How well do first-principles methods describe KNi(SO4)F (Pna21)?

Volume
- calculated, r²SCAN+U: 13.8 Å³/atom
- lab: 13.74 Å³/atom (295 K, diffraction)